DFT results

Formula & Symmetry & Method & Computed energy gap [eV] & experimental value \\
\hline
TlYTeSe & R-3m & DFT-HSE06 & 1.35 & - \\
(AsH3)(H2S)3(As4S4)4 & #1 & r2SCAN+rVV10 & 1.96 & - \\
Ba4Be3SiO6N2 & #5 & DFT-HSE06 & 4.21 & - \\
BiO2 (dibismuth tetroxide) & #33 & DFT-HSE06 & 2.31 & BiO2 (C2/c): optical gap = 2.0 eV (at an unstated temperature) \\
Cu2Ga2Al4TeS9 & #1 & DFT-r2SCAN & 2.13 & - \\
Bi2OF4 & #63 & r2SCAN+rVV10 & 2.85 & - \\
NaLiTe & #62 & DFT-HSE06 & 3.18 & - \\
HgScO2 & #10 & DFT-HSE06 & 2.90 & - \\
K3Li2Ag4Sb3S12 & #82 & r2SCAN+rVV10 & 1.24 & - \\
TiRuTe & #216 & r2SCAN+rVV10 & 1.03 & - \\
Hf3Ni3Sb4 & #220 & DFT-HSE06 & 0.77 & - \\
rhombohedral lanthanum oxide fluoride & - & DFT-r2SCAN & 4.67 & - \\
Sc2GaAlTe6 & #8 & G0W0 with spin-orbit coupling & 1.00 & - \\
Li12OsMo5O24 & #1 & DFT-HSE06 & 2.79 & - \\
FeZr4Ru3Te4 & #6 & DFT-HSE06 & 0.00 & - \\
LaB3N4 & #190 & DFT-HSE06 & 2.67 & - \\
CaSiF6 (calcium fluosilicate) & #148 & DFT-HSE06 & 10.15 & - \\
AlTeF7 & C2/m & evGW0 & 10.04 & - \\
KPb5ScO12 & C2/m & r2SCAN+rVV10 & 1.18 & - \\
MgBe3S4 & #186 & DFT-HSE06 & 4.92 & - \\
WSeS & Pnnm & DFT-HSE06 & 1.50 & WSeS (P3m1): optical gap = 1.9 eV (film, 1 layer, 0 K, photoluminescence) \\
Pb2Bi2Cu2O4TeSe & #99 & DFT-HSE06 & 0.37 & - \\
ScSb2Te2 & #166 & r2SCAN+rVV10 & 0.00 & - \\
RbTh2P3 & #164 & HSEsol & 1.33 & - \\